DFT results

Calculations on RuSr2BaSb2O6 in P3m1, no. 156 with DFT-LDA yield a near-Fermi-level density of states (DOS, window half-width ≈ 0.4 eV) of 0.357 states/eV per atom. Calculations on NiPd2Fe3 in Imma, no. 74 with DFT (PBEsol) yield a near-Fermi-level density of states (DOS, window half-width ≈ 0.4 eV) of 0.731 states/eV per atom, a near-EF spin polarization of -51.13 %, a VRH shear modulus G of 90.68 GPa, a Hill-averaged Young's modulus of 236.6 GPa, a max. atomic spin moment ms of 2.889 μB and a Voigt-Reuss-Hill Poisson ratio ν_VRH of 0.304. When C8H8Fe2N8O4S2 (P-1) is measured, the volume is 12.20 Å³/atom (183 K, diffraction). Calculations on C8H8Fe2N8O4S2 in P-1 with rVV10 yield a volume of 12 Å³/atom. Calculations on RbCl2 in I4/mmm, no. 139 (under biaxial strain of -1.5% in the (110) plane) with BEEF-vdW yield an effective mass of electrons of 1.62 m_0. With HSE06 hybrid DFT, we obtain for PbSr3H2 in Cmcm, no. 63 a volume of 28 Å³/atom. With SevenNet-0 (machine-learned potential), we obtain for D022 Pt3V in I4/mmm, no. 139 (under biaxial strain of +2.4% in the (001) plane) an E_strain of 9.963 meV atom⁻¹ and a mean biaxial stress (tension positive) of 4.154 GPa. Calculations on CuPt5 in P4/mmm, no. 123 with r2SCAN meta-GGA yield a volume of 15 Å³/atom. Calculations on Cs3AuGe4 in Pmmn with DFT-LDA yield a calculated E_gap of 0.9 eV. With DFT-LDA, we obtain for Sc4ZrO in C2/c a near-Fermi-level density of states (DOS, window half-width ≈ 0.4 eV) of 1.188 states/eV per atom. With MEAM (force field), we obtain for L12 Pd3Ti in Pm-3m, no. 221 ((111)-plane biaxial strain: +2.4%, cell clamped out of plane) an E_strain of 20.12 meV atom⁻¹ and a mean biaxial stress (tension positive) of 8.384 GPa. With r2SCAN meta-GGA, we obtain for Zr3Sn3Ta2N2 in Fmmm a near-Fermi-level density of states (DOS, window half-width ≈ 0.2 eV) of 0.498 states/eV per atom. With optPBE-vdW, we obtain for CuLaGe in P-6m2, no. 187 a near-Fermi-level density of states (DOS, window half-width ≈ 0.2 eV) of 0.619 states/eV per atom and an avg. Fermi velocity vF of 2.497 10⁵ m/s.